First-principles data

r²SCAN gives Ti4GeC2Se [P-6m2] a mean atomic volume of 13.4 Å^3/atom.

PBEsol predicts that monoclinic MgGaF5 [C2/c, no. 15] (under biaxial strain of -1.2% in the (100) plane) has a computed lowest direct band-gap energy E_dir of 5.334 eV.

PBEsol gives tetragonal Pt4Pd5 [I4/mmm, no. 139] (under 2 GPa) a mean atomic volume of 14.8 Å^3/atom.

SevenNet-0 (machine-learned potential) gives monoclinic LaWO4 [C2/c, no. 15] (under biaxial strain of +2% in the (010) plane) a mean atomic volume of 14.5 Å^3/atom.

PBEsol predicts that trigonal Ni5Al3 [P3m1, no. 156] has a transverse wave speed c_T in a polycrystalline solid of 2.962 km/s and a Debye temperature Θ_D from the average sound velocity of 433.4 K.

HSE12s gives tetragonal Co2B [I4/mcm, no. 140] (uniaxially strained by -0.5% along [110]) (remark: doubtful: it relaxed to a cell whose proportions differ from the given one's by over 8%) a mean atomic volume of 9.8 Å^3/atom. As measured, unstrained Co2B (I4/mcm) has a volume of 8.85 Å³/atom (diffraction).

TPSS gives hexagonal Hf2CAs [P63/mmc, no. 194] a ΔH_f of -1.09 eV/atom.

PBEsol predicts that orthorhombic Ti3Rh6In2Sn [Immm, no. 71] has a lowest zone-center optical phonon frequency (negative if imaginary) of 95.25 cm⁻¹.